Compound & Symmetry & System & Theory & Remark & Result & measured \\
\hline
willemite-II Si$_{3}$N$_{4}$ & I$\bar{4}$3d & +3% biaxial strain in the (001) plane, other dimensions held & HSE06@PBE & - & calculated minimum direct band gap 5.459 eV & unstrained Si3N4 (cubic spinel, Fd-3m): band gap = 4.8 eV (powder, soft X-ray absorption and emission spectroscopy) \\
ordered Ta$_{0.6}$Nb$_{0.4}$C & C2/m & - & PBE & - & volume 11.2 Å³ per atom & - \\
In$_{8}$Te$_{3}$Se$_{3}$S$_{2}$ & Pm & +1% biaxial strain in the (001) plane & PBE+D3(BJ) & - & volume 31.1 Å³ per atom & - \\
LiAlSn2O6 & R3 & +2.4% biaxial strain in the (0001) plane & PBEsol & - & strain perpendicular to the (0001) plane -1.459 % & - \\
ordered AlP$_{0.75}$As$_{0.25}$ & R3m & +1.5% shear strain between [0001] and [11-20] & r2SCAN & - & hole effective mass (harmonic mean over directions) 0.360 mₑ & - \\
MnFe$_{2}$ & C2/m & - & PET-OMat-S (machine-learned potential) & - & formation energy from the elements 0.04 eV per atom & - \\
ordered In$_{0.5}$Ga$_{0.5}$Se & P$\bar{3}$m1 & +1.2% biaxial strain in the (0001) plane & PET-OMAD-S+D3(BJ) (machine-learned potential) & without LO-TO splitting & top zone-centre optical mode 264 1/cm & - \\
HfZr$_{2}$SiO$_{8}$ & Pmmm & - & MACE-MPA-0 (machine-learned potential) & - & volume 11.9 Å³ per atom & - \\